When Sb2Se2Te (R3m) is measured, the volume is 28.79 Å³/atom (diffraction). With rVV10, we obtain for Sb₂Se₂Te (space group Cm) a volume per atom of 30.1 Å³ per atom.

Calculations on HfVB₄ (hafnium vanadium boride) (space group Pmmm) (SL with (m, n) = (1, 1)) with r2SCAN meta-GGA yield a N(E) within ~0.4 eV of EF of 0.373 states/eV per atom, a direction-averaged Drude plasma frequency of 4.962 eV and a ρ × λ (directional average) of 10.12 10⁻¹⁶ Ω m².

With PET-MAD-S 1.6 (machine-learned potential), we obtain for Ra2Mg4Se3S3 (space group C2) a ΔEf of -1.83 eV per atom.

With r2SCAN meta-GGA, we obtain for intermetallic MnRh₂Ga (space group Fm3̄m) (remark: without LO-TO splitting) a highest-frequency Γ mode without LO–TO splitting of 244 1/cm.

With HSE06 hybrid DFT, we obtain for MgAg2 (space group C2/c) a N(E) within ~0.2 eV of EF of 0.243 states/eV per atom.

With HISS, we obtain for Cu₂GeTe₃ (space group Imm2) (uniaxially strained by -0.75% along [001]) a N(E) within ~0.2 eV of EF of 0.033 states/eV per atom.

With r2SCAN meta-GGA, we obtain for Zr4TiIn (space group P4/mmm) a calculated density of 6.633 g/cc, an average nearest-neighbor distance of 3.086 Å, a length of lattice vector a of 3.138 Å, a c-axis lattice parameter of 13.41 Å and a mean bond length between the In site and its 12 nearest neighbours of 3.172 Å.

With SevenNet-l3i5 (machine-learned potential), we obtain for Na5InO4 (space group P2/m) (remark: without LO-TO splitting) a highest-frequency Γ mode without LO–TO splitting of 460 1/cm.

With GGA-PBEsol, we obtain for Ge₂Pb₅C (space group Pmm2) a ΔEf of 0.43 eV per atom.

Experiment gives Ba2ZnWO6 (Fm-3m) a volume of 13.37 Å³/atom (diffraction). With DFT-LDA, we obtain for cubic double perovskite Ba₂ZnWO₆ a volume per atom of 12.8 Å³ per atom.

As measured, unstrained AuSn (P63/mmc) has a volume of 22.35 Å³/atom (diffraction). With HSE06 hybrid DFT, we obtain for delta-AuSn (uniaxially strained by +2% along [11̄00]) a volume per atom of 23.0 Å³ per atom.

With r2SCAN meta-GGA, we obtain for NbSi (niobium silicide) (space group Pm3̄m) a N(E) within ~0.2 eV of EF of 0.763 states/eV per atom, a Fermi-surface average of vF of 4.934 10⁵ m/s, a direction-averaged Drude plasma frequency of 6.275 eV, a ρ × λ (directional average) of 7.560 10⁻¹⁶ Ω m² and an E − E(Cmcm) of 458.3 meV atom⁻¹.

Calculations on BaMnWO₆ (barium manganese tungsten oxide) (space group P312) (uniaxially strained by -1% along [112̄0]) with GGA-PBEsol yield a volume per atom of 14.1 Å³ per atom.

With GAM, we obtain for Ga₃AlAs₃Sb (space group R3m) (+2.4% shear deformation between [0001] and [11̄00]) a lowest zone-center optical phonon frequency (negative if imaginary) of 43.06 1/cm.

Calculations on KYTe₂ (potassium yttrium telluride) (space group P3̄m1) with TPSSh yield a calculated band gap of 1.98 eV.

Calculations on KPN₂ (space group Fd3̄m) with r2SCAN meta-GGA yield a calculated band gap of 3.17 eV.